First-principles data

crystal	space group	system	method	remark	result	lab value
WPd4	I4/m, tetragonal	lattice parameters set to WNi4 values	r²SCAN	-	bulk resistivity at room temperature 10 μΩ-cm	-
L12 NbRu3	Pm-3m	-	r2SCAN+SOC	-	density of states within about 0.2 eV of the Fermi energy 1.052 states/eV per atom	-
AgAlGeSe3S	P1, triclinic	-	GGA-PBEsol	-	ε_∞ (isotropic average) 8.278; directionally averaged long-wavelength refractive index 2.877	-
alpha-MgSO4	-	-	r²SCAN	-	E_form -2.2 eV per atom	formation enthalpy = -1284.9 kJ/mol (298 K)
Ba3Y4O9	R-3, rhombohedral	-	mTASK	-	reciprocal of the direction-averaged inverse hole effective mass 1.352 m₀	-
Ag5Sn	R32	-	mBEEF	-	density of states within about 0.2 eV of the Fermi energy 0.272 states/eV per atom	-
2H-WS2	P6_3/mmc, hexagonal	P = 1.5 GPa	HSE06+D3(BJ)	-	calculated E_g^dir 2.277 eV	WS2 (P63/mmc) at ambient pressure: smallest direct gap = 1.97 eV (spectroscopic ellipsometry)
HfNb3Mo2N6	P3m1	-	DFT-LDA	-	volume 10 Å³ per atom	-
La4Mg3Ga	R-3m, rhombohedral	-	GGA-PBEsol	-	density of states within about 0.2 eV of the Fermi energy 1.002 states/eV per atom	-
C9Si	R3m, rhombohedral	-	PET-OMat-S (machine-learned potential)	-	elastic stiffness c44 319.6 GPa; ν (Hill average) 0.139; estimated Vickers hardness (empirical correlation) 49.36 GPa; longitudinal sound speed in the polycrystalline material 15.07 km s⁻¹; polycrystalline transverse sound velocity 9.754 km s⁻¹; Debye characteristic temperature from elastic data 1700 K	-
ZrCu2In	Fm-3m	at 6 GPa	DFT-LDA	-	density of states within about 0.2 eV of the Fermi energy 0.306 states/eV per atom; mean Fermi velocity ⟨v_F⟩ 7.242 10⁵ m/s	-
Hg3Zn4S7	I-4m2	-	GGA-PBEsol	-	E_form -0.5 eV per atom	-
BaNiCu2	R-3m, rhombohedral	-	GGA-PBEsol	-	calculated band gap 0.0 eV	-
W2RuCuAl8	P312, trigonal	-	r²SCAN	-	calculated band gap 0.0 eV	-
Ga2Al2AsSb3	P3m1, trigonal	(11-20) biaxial strain, ε_∥ = +2%, ε_⊥ = 0	PET-MAD-S 1.6 (machine-learned potential)	-	lowest q = 0 optical phonon frequency ν_opt (minus sign if imaginary) 43.15 cm-1	-
Mg3RhGa2	Immm, orthorhombic	-1% strain applied along the [100] axis	HSE	doubtful: it relaxed to a cell whose proportions differ from the given one's by over 8%	density of states within about 0.2 eV of the Fermi energy 0.340 states/eV per atom; strain energy 0.462 meV/atom; axial stress under uniaxial loading (tensile positive) -0.924 GPa	-